Highest zone-center phonon (calculated without LO-TO splitting), by material and method

orthorhombic Ba2SiO4 (Pnma): measured: 910 cm⁻¹ (powder, Raman) | calculated: r2SCAN0 964 cm⁻¹; DFT-r2SCAN 933 cm⁻¹; r2SCANh 946 cm⁻¹
orthorhombic YF3 (Pnma): measured: 514 cm⁻¹ (295 K, polarized Raman) | calculated: DFT-r2SCAN 510 cm⁻¹
rutile TiO2: measured: 826 cm⁻¹ (rutile, Raman-active B2g mode); 24.78 THz, or 826.6 cm⁻¹ (rutile, B2g mode, Raman scattering); 828 cm⁻¹ (300 K, polarised Raman) | calculated: DFT-HSE06 828.6 cm⁻¹; DFT-PBEsol 793.9 cm⁻¹; vdW-DF 763.2 cm⁻¹
LaB6 (Pm-3m): measured: 1262 cm⁻¹ (single crystal, A1g mode, highest of the Raman-active modes, Raman scattering); 1234 cm⁻¹ (powder, Raman scattering) | calculated: CHGNet 0.3.0 (machine-learned potential) 1151 cm⁻¹; DFT-PBE 1254 cm⁻¹; DFT (LDA) 1292 cm⁻¹
RuTe2 (Pa-3): measured: 247 cm⁻¹ (single crystal, 80 K, far-infrared reflectance peak) | calculated: DFT (LDA) 237.6 cm⁻¹; DFT-PBE 219.3 cm⁻¹; DFT-r2SCAN 229 cm⁻¹
cinnabar (HgS) (P3121): measured: 342 cm⁻¹ (Raman and infrared spectroscopy); 347.6 cm⁻¹ (cinnabar, powder, Raman spectroscopy) | calculated: r2SCAN+rVV10 339 cm⁻¹
defect chalcopyrite CdGa2Se4 (I-4): measured: 257 cm⁻¹ (single crystal, room-temperature Raman) | calculated: DFT-r2SCAN 252.2 cm⁻¹; DFT-PBEsol 253.4 cm⁻¹; DFT-PBE 238.9 cm⁻¹
2H-SnS2: measured: 339 cm⁻¹ (single crystal, room-temperature far-infrared reflectivity) | calculated: DFT-PBE 335 cm⁻¹; DFT (LDA) 337 cm⁻¹; DFT-r2SCAN 345 cm⁻¹
ZrSe3 (P21/m): measured: 302 cm⁻¹ (298 K, Ag mode, Raman) | calculated: rVV10 273.4 cm⁻¹; r2SCAN+D3(BJ) 303.9 cm⁻¹; HSE06+D3(BJ) 311 cm⁻¹
LiN3 (C2/m): measured: 2092 cm⁻¹ (infrared-active asymmetric azide stretch) | calculated: r2SCANh 2243 cm⁻¹; DFT-r2SCAN 2215 cm⁻¹; DFT-PBEsol 2235 cm⁻¹
Ba3ZnNb2O9 (P-3m1): measured: 783.7 cm⁻¹ (powder, 295 K, Raman) | calculated: DFT-r2SCAN 785 cm⁻¹; r2SCANh 801 cm⁻¹
LaAlSi (I41md): measured: 422 cm⁻¹ (body-centered tetragonal, LaPtGe-type, single crystal, 300 K, polarized Raman spectroscopy) | calculated: DFT-PBE 409.9 cm⁻¹; DFT-PBEsol 425.3 cm⁻¹; DFT-r2SCAN 417.4 cm⁻¹